Computed values

1. PbVO₃Cl in #62: PBEsol formation energy -1.93 eV/atom
2. bismoclite (bismuth chloride oxide): B3LYP (remark: it relaxed far from the starting structure) unit-cell edge length a 3.909 angstrom, lattice constant c 8.863 angstrom [experiment: a = 3.883, c = 7.347 Å (tetragonal)]
3. hausmannite (trimanganese tetraoxide): HSEsol formation energy -2.06 eV/atom [experiment: formation enthalpy = -1387.8 kJ/mol, or -2.0548 eV/atom (298 K)]
4. filled skutterudite CeOs₄P₁₂: HSE06 theoretical smallest direct band-gap energy E_g,dir 0.34 eV [experiment: optical gap = 0.3 eV (filled skutterudite, optical)]
5. Heusler Ni₂HfGa: r2SCANh unit-cell edge length a 6.014 angstrom [experiment: a = 6.045 Å (diffraction)]
6. AlB2-type chromium diboride: BEEF-vdW C33 412 GPa, C44 156 GPa, C66 237 GPa [experiment: C33 = 343.3 GPa (single crystal, 300 K, rectangular parallelepiped resonance), C44 = 143.1 GPa (single crystal, 300 K, rectangular parallelepiped resonance), C66 = 233.2 GPa (single crystal, 300 K, rectangular parallelepiped resonance)]
7. Os2Si3 in Pbcn: revPBE+D3 unit-cell edge length a 11.053 angstrom, b 8.932 angstrom, lattice constant c 5.543 angstrom [experiment: a = 11.094, b = 8.927, c = 5.551 Å (diffraction, on the paper's own axes)]
8. chalcopyrite zinc germanium arsenide: PBE theoretical VBM–CBM gap 0.00 eV [experiment: band gap = 1.16 eV (chalcopyrite)]
9. antiferroelectric potassium cyanide: rev-vdW-DF2 (remark: in the model cell's axes, which needn't be the real crystal's) C11 28.3 GPa, C12 2.9 GPa, C13 21.2 GPa, C33 41.9 GPa, C44 2.4 GPa, C66 4.2 GPa
10. AgAuTe4 in P2/c: r2SCAN0 bulk elastic modulus 32 GPa [experiment: bulk modulus = 41.1 GPa (low-pressure monoclinic P2/c, single crystal, 300 K, high-pressure XRD)]
11. Li₃NiCoMnO₆ in #5: BEEF-vdW theoretical VBM–CBM gap 1.06 eV
12. AlB2-type tantalum diboride: revTPSS unit-cell edge length a 3.085 angstrom, lattice constant c 3.284 angstrom [experiment: a = 3.088 Å (AlB2 type, X-ray diffraction)]
13. TiMn₂ Laves phase: SCAN (remark: in its own antiferromagnetic order) net magnetic moment μ 0.00 μB/atom
14. full-Heusler Ru₂VSi: r2SCAN0 theoretical VBM–CBM gap 0.72 eV
15. ReCl₃ (rhenium(III) chloride) in #166: HSE06+D3 unit-cell edge length a 10.146 angstrom, lattice constant c 19.929 angstrom [experiment: a = 10.27, c = 20.37 Å]
16. EuF3 in Pnma: vdW-DF3-opt2 unit-cell edge length a 6.647 angstrom, b 7.035 angstrom, lattice constant c 4.373 angstrom [experiment: a = 6.623, b = 7.018, c = 4.396 Å (293 K, X-ray diffraction, on the paper's own axes)]
17. BaZnF4 in Cmc21: HSEsol theoretical VBM–CBM gap 7.04 eV
18. K3YF6 in P21/c: revPBE atomic volume 20.8 Å³/atom
19. rutile MgF2 in P42/mnm, on the r2SCAN structure: mTASK theoretical smallest direct band-gap energy E_g,dir 12.08 eV [experiment: band gap = 12.0 eV]
20. Cr₂GaC (chromium gallium carbide) in #194: r2SCAN spin moment of chromium 1.85 μ_B
21. CsB₃O₅ (cesium triborate) in #19: vdW-DF-cx formation energy -2.49 eV/atom
22. LiBO₂ (lithium metaborate) in #14: r2SCAN0 atomic volume 9.1 Å³/atom [experiment: volume = 9.26 Å³/atom (diffraction)]
23. anglesite (PbSO4) in Pnma: LDA unit-cell edge length a 8.305 angstrom, b 5.300 angstrom, lattice constant c 6.838 angstrom [experiment: a = 8.48 Å (synchrotron powder XRD, on the paper's own axes)]
24. rock-salt BaS in Fm-3m: revPBE+D3 high-frequency dielectric constant 4.73 [experiment: electronic permittivity = 4.64 (rock-salt)]